Computed values

C5FeO5 (C2/c), pressure: 1 GPa / rVV10 / volume 14 Å³ per atom [lab value: C5FeO5 (C2/c) at ambient pressure: volume 16.01 Å³/atom (diffraction)]
montroydite (HgO) (Pnma), -0.75% uniaxial strain along [100] / r²SCAN+D3(BJ) / volume 16 Å³ per atom [lab value: unstrained HgO (Pnma): volume 16.07 Å³/atom (diffraction)]
Ga4SnSb2Se (I-42m) / PBEsol / volume 28 Å³ per atom
anatase-type SnO2 / r2SCAN / volume 14 Å³ per atom [lab value: SnO2 (P42/mnm): volume 11.91 Å³/atom (diffraction)]
Cs2InF5 (P4/mmm) / r2SCAN / volume 23 Å³ per atom
SnPb5S3TeSe2 (Cm) / PET-OMat-S (machine-learned potential) / volume 29 Å³ per atom
Co4PtNi4 (I4/mmm), +2.4% uniaxial strain parallel to [100] / r2SCAN / volume 11 Å³ per atom
Pb3SnS2Se2 (Pmm2), +1% uniaxial strain along [100] / SOGGA / volume 26 Å³ per atom
A15 Ta / PET-OMat-S (machine-learned potential) / volume 19 Å³ per atom [lab value: Ta (P-421m): volume 18.44 Å³/atom (295 K, diffraction)]
TiPt2S6 (R-3), pressure: 6 GPa / PET-OMat-S+D3(BJ) (machine-learned potential) / volume 17 Å³ per atom
LaO2 (I4_1/amd) / WC / volume 21 Å³ per atom
Nb2Mo3Se10 (Cm) / r²SCAN+D3(BJ) / volume 21 Å³ per atom